DFT results

chalcopyrite-type ZnSiP2 by r²SCAN+rVV10 -> calculated band gap 1.50 eV [expt.: band gap = 2.1 eV (chalcopyrite, earlier experiments on single crystals)]
TiSb2 (I4/mcm, no. 140), (112) facet by r2SCAN -> surface energy 0.84 J/m2